DFT (PBEsol) predicts that ordered Nb3Se0.25S0.75 (Fm-3, no. 202) has a volume of 15.8 Å³/atom.
DFT (PBEsol) gives Fe8Co2Si (C2/m, no. 12) a volume of 10.8 Å³/atom.
r2SCAN meta-GGA gives Al3B2As5 (Imm2, no. 44) a volume of 18.9 Å³/atom.
r2SCAN meta-GGA gives ZnCd2Hg2Se2Te3 (Cm) a volume of 31.4 Å³/atom.
PET-MAD-S 1.6 (machine-learned potential) gives GaIn4As2Sb3 (Cm, no. 8) a volume of 31.1 Å³/atom.
MACE-MPA-0 (machine-learned potential) gives RbHgTlCl6 (P312) a volume of 34.7 Å³/atom.
r2SCAN meta-GGA predicts that Ba3FeTaNbO9 (P3m1) has a volume of 13.7 Å³/atom.
HSE06 hybrid DFT gives Ag4SiO4 (P42/n) a volume of 15.2 Å³/atom. Experimentally, Ag4SiO4 (P42/n) has a volume of 14.75 Å³/atom (diffraction).
r2SCAN meta-GGA gives AgMn2AsTe4 (I-42m) (remark: not the ground state) a volume of 32.6 Å³/atom.
DFT (PBEsol) predicts that TaCoNiAl (F-43m, no. 216) has a volume of 12.8 Å³/atom.
vdW-DF-C09 gives Sc4Zn6SiGe (Fmm2, no. 42) a volume of 16.5 Å³/atom.
SevenNet-l3i5+D3(BJ) (machine-learned potential) gives LaAlSiO5 (C2/c, no. 15) a volume of 11.5 Å³/atom.
r2SCAN+D3(BJ) gives Pt2SeS2Te (P1) a volume of 20.2 Å³/atom.
r2SCAN meta-GGA predicts that KC2N2I (C2/m) has a volume of 25.0 Å³/atom.
r2SCAN meta-GGA gives SrSbO2Cl (P2_1/m, no. 11) a volume of 21.4 Å³/atom.
HSE06 hybrid DFT predicts that Hf4Zr4CN (C2/m, no. 12) has a volume of 18.9 Å³/atom.